Calculated properties

According to GW (G₀W₀@PBE), LaLuO3 (space group P3m1, no. 156) (+1.5% biaxial (0001) strain at constant perpendicular cell length) (remark: doubtful) has a calculated VBM–CBM gap of 5.34 eV. In the lab, LaLuO3 (Pnma) shows an optical gap of 5.6 eV (at an unstated temperature, on a single crystal).